Simulation summary

compound	space group	case	functional	remark	computed band gap [eV]	experiment
C₅FeO₅	C2/c	ε_biax = +2% in the (001) plane, all other strains zero	HISS	-	5.5	-
YSO	Cm	Cm ordering, 82% unlike pairs	BLYP	-	2.4	-
CaSnSb2O8	C2/m	-	HSEsol	-	2.4	-
Ni₂AuCuN	P4/mmm	-	DFT (PBEsol)	-	0.0	-
Bi₂InS₄I	C2/m	ε_biax = +3% in the (001) plane, all other strains zero	HSE06 hybrid DFT	-	1.8	-
KAg₃ZnC₆N₆	P312	using the KAg₃CdC₆N₆ cell parameters	HSE06 hybrid DFT	-	4.1	-
Ge₆Se₅Te	C2/m	-0.5% [010] uniaxial strain	BEEF-vdW	-	0.2	-
C₂₄H₅₆BiI₉N₄	P1̄	-	DD-RSH-CAM	-	3.9	optical gap 1.58 eV (absorption onset)
Rb4Al5In	Imm2	+2% biaxial strain in the (001) plane, other dimensions held	HSE06 hybrid DFT	-	0.4	-
La₂Rh₄CoBi₃	P4̄m2	-	HISS	-	0.0	-
InGa4P2N2Sb	Cm	-	DFT-LDA	-	0.0	-
B2 MnPd	Pm-3m	-3% biaxial strain in the (111) plane, other dimensions held	r2SCAN meta-GGA	not the ground state	0.0	unstrained MnPd (P4/mmm): band gap 0 eV (metallic, no gap)